Within PBEsol, a sheet of V2MoReS8 (+4.5% uniaxial strain in its plane, at right angles to a shortest lattice vector, other dimensions held) is found to have a DOS within ~0.2 eV of E_F of 0.300 states/eV per atom.

HgZnSn2O6 (mercury zinc tin oxide) (R3) (-1.2% biaxial strain in the (0001) plane) was studied in PBEsol, where its harmonic average of the effective mass of holes over crystal directions equals 2.295 m_e.

Within rev-vdW-DF2, MgOsO3 (R-3) (remark: doubtful: it includes the strain energy of another functional's geometry) is found to have a heat of formation of -1.69 eV atom⁻¹.

Within WC, Ge (Ia-3) is found to have a DOS within ~0.2 eV of E_F of 0.206 states/eV per atom.

SiSn (Fm-3m) was studied in r²SCAN (remark: doubtful: it includes the strain energy of another functional's geometry), where its energy relative to the Cm phase equals 297.5 meV atom⁻¹.

Cd2OTe (P3m1) was studied in PBE, where its a equals 4.078 angstrom, its c-axis lattice parameter equals 7.056 angstrom, its crystal density equals 6.019 g/cc, its ⟨d_NN⟩ equals 2.391 angstrom, its shortest bond length from Te to its first coordination sphere equals 2.788 angstrom and its maximum distance from Te to its first-shell neighbors equals 2.901 angstrom.

Within PBEsol, La3Zn (Pm-3m) is found to have a DOS within ~0.2 eV of E_F of 1.121 states/eV per atom.

Within LDA, InGaAl2O6 (indium gallium aluminum oxide) (Cm) (+0.5% uniaxial strain along [001]) is found to have an effective mass of electrons of 0.30 m_e.

Nb2WCrN4 (niobium tungsten chromium nitride) (Amm2) (+1% biaxial strain in the (001) plane) was studied in PBEsol, where its volume equals 10.1 Å^3/atom.

Within PBE+D3(BJ), VPtTe4 (vanadium platinum telluride) (P2/m) (-1.6% uniaxial strain along [100]) is found to have a DOS within ~0.2 eV of E_F of 0.605 states/eV per atom, a DOS spin polarization near E_F of 47.27 %, a largest single-site spin moment (m_max) of 1.551 μB, a strain energy of 1.016 meV atom⁻¹ and a uniaxial stress (+ tensile, − compressive) of -0.704 GPa.

NaPb intermetallic (P4/mmm) was studied in PBEsol, where its volume equals 27.7 Å^3/atom. As measured, NaPb (I41/acd) has a volume of 31.04 Å³/atom (diffraction).

Hg2Cd2S3Se (P3m1) was studied in LDA, where its K_0 equals 67 GPa.

Within PET-OMat-S (machine-learned potential), Na2TaNbO6 (sodium tantalum niobium oxide) (R3) (-0.75% biaxial strain in the (0001) plane) (remark: without LO-TO splitting) is found to have a highest optical phonon frequency at Γ of 768 cm⁻¹.

hcp Sn (P63/mmc) (at 1.5 GPa) was studied in WC, where its volume equals 25.6 Å^3/atom. Experimentally, Sn (I41/amd) at ambient pressure has a volume of 27.05 Å³/atom (diffraction).

Within r²SCAN, HfSn2N4 (hafnium tin nitride) (Pm) is found to have an effective mass of electrons of 0.23 m_e.

BaSrTi2O6 (barium strontium titanium oxide) (Fm-3m) (-0.75% biaxial strain in the (001) plane) was studied in PBEsol, where its calculated E_g equals 1.81 eV. Measurements on Ba0.5Sr0.5TiO3 (alloy, Pm-3m) find an optical gap of 3.05 eV (film, spin-coated at 5500 rpm on Si, annealed at 850 C, Tauc plot from reflectance).

A 2D sheet of PtTaVS6 (platinum tantalum vanadium sulfide) was studied in PBEsol, where its workfunction equals 5.24 eV.

4H-ZnS (-1.5% biaxial strain in the (0001) plane) was studied in HSE06@PBE, where its calculated minimum direct energy gap equals 3.383 eV. In experiments on unstrained ZnS (4H, P63mc), the band gap is 3.85 eV.

VWS2Se2 (P-6m2) was studied in PBE+D3(BJ), where its magnetic moment equals 0.14 μB/atom.

BaLaCd10 intermetallic (Pmmm) was studied in PET-MAD-S 1.6 (machine-learned potential), where its volume equals 25.6 Å^3/atom.

Within PBE, TiMo2Co2Si3 (titanium molybdenum cobalt silicide) (Cmcm) (at 2 GPa) is found to have a maximum distance from Mo to its first-shell neighbors of 3.151 angstrom and a relative change in volume ΔV/V_0 of -0.923 %.

Within LDA, Na2S (Pnma) is found to have an energy relative to the Fm-3m phase of 24.78 meV atom⁻¹.

Within optB88-vdW, GeSiCSn (P3m1) (-2% biaxial strain in the (0001) plane) is found to have a volume of 18.6 Å^3/atom.

Within PBEsol, W3GeSi5 (Cm) (+3.6% biaxial strain in the (001) plane) is found to have an a of 8.817 angstrom, a b of 3.336 angstrom, a c-axis lattice parameter of 9.573 angstrom, a crystal density of 9.809 g/cc, a ⟨d_NN⟩ of 2.628 angstrom and a shortest bond length from Si to its first coordination sphere of 2.609 angstrom.